First-principles data

Formula, Symmetry, System, measured, Functional, Remark, Result
HfWN2, #187, -, -, DFT-r2SCAN, -, D(E) averaged from about 0.2 eV below to about 0.2 eV above EF 0.278 states/eV per atom
Na2CdSnO4, #187, -, -, MACE-MPA-0 (machine-learned potential), -, lowest zone-center optical phonon frequency (negative if imaginary) 57.77 cm⁻¹
zinc-blende ZnS, -, -3.6% biaxial strain in the (001) plane, -, DFT-r2SCAN, -, ΔE vs. the undeformed cell 16.67 meV per atom; mean in-plane stress σ∥ (positive = tensile) -3.904 GPa
ZrGeO4, Cmmm, -, ZrGeO4 (I41/a): volume = 10.41 Å³/atom (diffraction), PBE+U, -, cell volume per atom 11.5 Å³/atom
LiZn3SbO6, #167, -, -, HSE06@PBE, -, theoretical band gap 3.16 eV
SbBN2, #12, +1.2% biaxial strain in the (100) plane, -, rVV10, -, ΔE vs. the undeformed cell 4.564 meV per atom; mean in-plane stress σ∥ (positive = tensile) 4.259 GPa
Tl2CuInCl6, #164, -, -, DFT-PBE, -, "theoretical direct gap Eg,dir 1.163 eV"
WMo7Ir5Pt3, #6, "+2% uniaxial strain along [001], other dimensions held", -, MACE-MPA-0 (machine-learned potential), -, ΔE vs. the undeformed cell 8.915 meV per atom; σ_uniaxial (tensile > 0) 9.176 GPa
In2Cu, #225, -, -, DFT-PBEsol, -, cell volume per atom 20.5 Å³/atom
Zn2SSe, #156, -, -, PBEsol+D3, -, cell volume per atom 20.8 Å³/atom
CuZnO2, #115, -, -, DFT (LDA), -, a 3.172 Å; unit-cell edge length c 8.782 Å; density 6.048 g cm⁻³; mean nearest-neighbor separation 1.923 Å; min. O–1NN distance 1.899 Å; maximum first-shell bond length around oxygen 1.950 Å
Mg2GeSiO6, R3, -, -, PBE+U, -, electron effective mass m* 0.40 m0
CuO, #131, -1.2% uniaxial strain along [001], -, DFT-PBE, -, lowest zone-center optical phonon frequency (negative if imaginary) 175.4 cm⁻¹
ZrTiSi2, #65, -, -, DFT (LDA), doubtful, ⟨vF⟩ 4.107 10⁵ m/s
scheelite-type NaReO4, -, +3.6% biaxial strain in the (001) plane, -, DFT-PBEsol, without LO-TO splitting, top zone-centre optical mode 961 cm⁻¹
InAuS3, Cc, -0.75% biaxial strain in the (001) plane, -, PET-OMAD-S (machine-learned potential), -, cell volume per atom 23.1 Å³/atom
InAs, -, -, volume = 27.79 Å³/atom (diffraction), revPBE, -, cell volume per atom 30.1 Å³/atom
SnGeSi14, #115, -, -, DFT-r2SCAN, -, cell volume per atom 21.0 Å³/atom
LiCrTiO4, #74, "+2.4% biaxial strain in the (010) plane, other dimensions held", -, DFT (LDA), -, highest spin magnetic moment among all atomic sites 2.491 μ_B
ThRh2, #194, at 3 GPa, ThRh2 (P63/mmc) at ambient pressure: volume = 18.09 Å³/atom (diffraction), r2SCAN+SOC, -, cell volume per atom 18.6 Å³/atom
MgZnSSe, #156, +1.5% biaxial strain in the (0001) plane, -, TASK, -, reciprocal of the direction-averaged inverse hole effective mass 0.681 m0
In6P5As, #21, +2% biaxial strain in the (001) plane, -, DFT-PBEsol, -, ΔE vs. the undeformed cell 5.141 meV per atom; mean in-plane stress σ∥ (positive = tensile) 1.630 GPa
δ-WN, #187, +1.6% uniaxial strain along [1-100], -, SevenNet-0 (machine-learned potential), -, ΔE vs. the undeformed cell 2.459 meV per atom; σ_uniaxial (tensile > 0) 4.754 GPa
Sc4AlN5, #166, -1.5% uniaxial strain along [11-20], -, DFT-r2SCAN, -, theoretical band gap 0.56 eV